PBEsol gives In incorporated on the Al sublattice (InAl) (site 2 of 4) in BaCa3Al8 [Cm, monoclinic] (1 out of 24) an average DOS within approximately ±0.4 eV of the Fermi level of 0.515 states/eV per atom.
HSE06 predicts that K2NaCrH6 [Fm-3m] has a largest single-site spin moment (m_max) of 3.013 μB.
r2SCAN gives N incorporated on the O sublattice (NO) (site 2 of 4) in monoclinic lanthanum orthophosphate (1 out of 16) a net spin magnetisation per cell of 1 μB and a largest single-site spin moment (m_max) of 0.555 μB.
r2SCAN gives Hg incorporated on the Ag sublattice (HgAg) in BeAg2SnTe4 [I-42m, tetragonal] (1 out of 8) (remark: doubtful: the average over energy may be far from the value at the Fermi level itself, and can even change the other way) an average DOS within approximately ±0.4 eV of the Fermi level of 0.195 states/eV per atom.
PBEsol predicts that a (10-10) film of Sr3PdSn3Bi2 (about 14 Å thick (on the ordered crystal's own axes), with Ca for the outermost Sr) has a mean NN distance of 2.998 Å, a thickness between the outermost atoms of 11.99 Å and a minimum distance d_min from a substitution site to any atom in the rest of the slab of 2.920 Å.
vdW-DF-C09 predicts that Bi incorporated on the Sb sublattice (BiSb) in Sc4SbTe3 [Cmmm, orthorhombic] (1 out of 4) (remark: doubtful: it includes the strain energy of another functional's geometry) has a substitution energy of 0.66 eV.
SG4 gives the ThAsS (101) surface [P4/nmm, tetragonal] (3.6 Å thick film) a work function φ of 3.65 eV.
AM05 predicts that the V2Pt (101) surface [I4/mmm, tetragonal] (12.9 Å thick film) (remark: doubtful: it includes the strain energy of another functional's geometry) has a γ_surf of 2.89 J/m².
r²SCAN+rVV10 gives Cr5Al [P4/mmm, tetragonal] (remark: doubtful) a total magnetic moment per atom of 0.49 μ_B/atom.
HSE06+D3 gives Br incorporated on the S sublattice (BrS) in orthorhombic silicon disulfide [Ibam, orthorhombic] (1 out of 32) a unit-cell parameter a of 5.553 Å, a b-axis lattice constant of 10.16 Å, a c-axis length of 5.559 Å, an average distance from the dopant site to its 2 nearest neighbors of 2.495 Å and a ΔV/V (per-atom volumes) of 0.778 %.
HSE06 gives a neutral Ir vacancy (site 2 of 2) in Ir3CuAl4 [P4/mmm] (32-atom cell, from the pure elements) (remark: doubtful: it includes the strain energy of another functional's geometry) a formation enthalpy of 2.10 eV.
PBEsol gives the HfNi7As2 (100) surface [I4/mmm, tetragonal] (5.6 Å thick film) an average DOS within approximately ±0.2 eV of the Fermi level of 0.750 states/eV per atom.
HSE06 predicts that a (010) surface slab of Y2Ni2Sn (thickness of about 11 Å, with substitution of the outermost Ni by Pd) has a work function φ of 3.76 eV.
SevenNet-l3i5 (machine-learned potential) predicts that NbRh8 [I4/mmm, tetragonal] has a cell volume per atom of 14.6 Å³/atom.
r²SCAN+rVV10 predicts that Hf3RhCo2Al3 [P-62m, hexagonal] has an average DOS within approximately ±0.2 eV of the Fermi level of 0.598 states/eV per atom.
PET-OMAD-S (machine-learned potential) gives AgSnSiP3 [P1, triclinic] a bulk elastic modulus of 77 GPa.
SevenNet-0 (machine-learned potential) gives the (11-20) surface of SmTlS2 [R-3m] (4.1 Å film) a γ_surf of 0.45 J/m².
r²SCAN-L predicts that CrRh2 [Cmcm, orthorhombic] (remark: doubtful: it includes the strain energy of another functional's geometry) has an E_f of -0.04 eV atom⁻¹.
r²SCAN+D3(BJ) gives N substituting for O (site 1 of 2) in La3YO6 [R-3] (1 in 24) (remark: doubtful) a calculated maximum gap around the Fermi energy of 2.398 eV.
PBEsol gives W2NiIr3Co2 [Pm, monoclinic] an average DOS within approximately ±0.4 eV of the Fermi level of 0.765 states/eV per atom and an excess enthalpy over a mechanical mixture of Ama2 WIr2Co and Ama2 WNi2Co of 11.48 meV/atom.
HSE06 gives GaAl2N3 [Cc, monoclinic] a calculated band gap of 4.59 eV. Experimentally, GaAl2N3 (alloy, P63mc) has a band gap of 4.87 eV (film, optical transmittance and reflectance).
HSE06 predicts that the (010) surface of CsHgBrI2 [P21/m] (6.7 Å film) has a VBM depth below vacuum of 7.10 eV.
HSE06 gives the CoNiSi (110) surface [Pnma, orthorhombic] (5.9 Å thick film) an average DOS within approximately ±0.2 eV of the Fermi level of 0.226 states/eV per atom, a spin polarisation in the vicinity of the Fermi level of 6.03 % and a largest single-site spin moment (m_max) of 1.898 μB.
PBEsol predicts that the L12 NbRh3 (311) surface (3.5 Å thick film) has a work function φ of 4.50 eV.